SmAgIn2 [I4/mmm] by linear response in r2SCAN => electron-phonon coupling λ 0.354
T2-phase Nb5GeB2, spin-orbit: if heavy by linear response in r2SCAN => electron-phonon coupling λ 0.24
AlB2-type NbB2 by linear response in r2SCAN => electron-phonon coupling λ 0.81 [measured: electron–phonon coupling constant = 0.36 (polycrystal, by McMillan's formula, McMillan formula from calorimetric Tc and Debye temperature)]
TaV2C [Cmcm] by linear response in r2SCAN => electron-phonon coupling λ 0.32
Zr6Ti12O [R-3m] by linear response in r2SCAN => electron-phonon coupling λ 0.636
Y2NiGaGe5 [Amm2] by linear response in r2SCAN => electron-phonon coupling λ 0.61
T1-Mo5Si3 by linear response in r2SCAN => electron-phonon coupling λ 0.476
Y3As2Se [Immm] by linear response in r2SCAN => electron-phonon coupling λ 0.22
Zr4CuGe [I422] by linear response in PBEsol => electron-phonon coupling λ 0.68